DFT results

* spinel Zn2SnO4: DFT-r2SCAN (remark: doubtful: it includes the strain energy of another functional's geometry) formation energy per atom -1.65 eV/atom
* MnFePt [P3m1], (11-20) surface, 6.4 Å film: DFT (LDA) (remark: doubtful) E_surf 2.86 J/m²
* Pb2O3 [P21/c, No. 14], (010) surface, 5.8 Å thick: DFT-PBE ionization potential (IP) 5.65 eV
* K2S [Fm-3m, No. 225]: CHGNet 0.3.0 (machine-learned potential) cell volume per atom 34.7 Å3/atom [expt.: volume = 33.65 Å³/atom (diffraction)]
* TiPdGe [P-62m]: optB88-vdW electronic density of states near the Fermi level (within about 0.2 eV) 0.484 states/eV per atom
* TiMoSi2 [Pmn21], Zr substituting for Ti, 12.5% Zr: DFT (LDA) electronic density of states near the Fermi level (within about 0.4 eV) 0.582 states/eV per atom
* Bi3SbSe3Te3 [Cm, No. 8]: PBE+D3 reciprocal of the direction-averaged inverse hole effective mass 0.145 mₑ
* γ-Si3N4 [Fd-3m], neutral N vacancy, 28-atom cell, Si-rich: PET-OMat-S (machine-learned potential) energy of formation 2.31 eV
* Na2Au [I4/mcm, No. 140], (101) surface, 8.7 Å thick: vdW-DF-cx work function φ 2.38 eV
* rocksalt NaCl [Fm-3m, No. 225], (001) surface, 14.0 Å thick: PBE0@PBE computed direct band gap 7.165 eV [expt.: bulk NaCl (NaCl type, Fm-3m): band gap = 8.5 eV]
* Sc3InGa2N6 [P2/m, No. 10]: DFT-PBEsol volumetric mass density 6.014 g/cc, average distance from each atom to its closest neighbor 2.189 Å, lattice constant a 5.380 Å, b 3.151 Å, unit cell dimension c 7.707 Å, angle β between the conventional lattice vectors a and c 90.77 °
* ordered Hf0.5Zr0.25Ti0.25O2 [P-42m, No. 111], neutral Zr on the Hf site, 24-atom simulation cell: DFT-PBE computed maximum bandgap in the neighbourhood of the Fermi energy 3.436 eV, computed E_gap (HOMO-LUMO) 3.436 eV